First-principles data

HSE run on Ta (Im-3m), +2% uniaxial strain along [001] finished: calculated E_g = 0.00 eV [experimental value: unstrained Ta (Im-3m): band gap 0 eV (a metal, no gap)]
GGA-PBEsol run on Sr2PdPtSb2 (Pc), on the lattice of Sr2PdPtAs2 (remark: without LO-TO splitting) finished: maximum zone-center phonon frequency (no LO-TO splitting) = 282 cm⁻¹
MACE-MPA-0+D3(BJ) (machine-learned potential) run on K2 Na1 O8 Ta1 (I-42m) (remark: doubtful: it relaxed to a cell whose proportions differ from the given one's by over 8%) finished: lowest zone-center optical phonon frequency (negative if imaginary) = 66.78 cm⁻¹
GGA-PBEsol run on B4 In1 P1 Sb4 (I-4) (remark: doubtful) finished: ε(0) = 16.1
HSE run on NbCu3 (P4/nmm) finished: cell volume per atom = 13.5 Å³/atom
AM05 run on TiNbC2 (R-3m) finished: average DOS within approximately ±0.2 eV of the Fermi level = 0.308 states/eV per atom, mean Fermi velocity ⟨v_F⟩ = 6.263 10⁵ m/s
DFT-LDA run on Au5Sn (R32) finished: average DOS within approximately ±0.2 eV of the Fermi level = 0.286 states/eV per atom
GGA-PBEsol run on Mo2 Nb3 Ta1 W2 (I4mm) finished: isotropic aggregate V_P = 5.323 km s⁻¹, v_t (polycrystal) = 2.645 km s⁻¹, θ_D from elastic constants = 347.9 K
rev-vdW-DF2 run on Rh4IrAl5 (P4/mmm) (remark: doubtful: it includes the strain energy of another functional's geometry) finished: formation energy per atom = -1.02 eV atom⁻¹
CAM-B3LYP run on O4 Sn3 Zn1 (Pmm2) finished: calculated minimum direct band gap = 4.931 eV
GGA-PBEsol run on Ru2 V1 Zr1 (P4/mmm) finished: formation energy per atom = -0.34 eV atom⁻¹
WC run on monoclinic BaCO3 finished: formation energy per atom = -2.32 eV atom⁻¹ [experimental value: BaCO3 (Pnma): formation enthalpy -1218.8 kJ/mol (298 K)]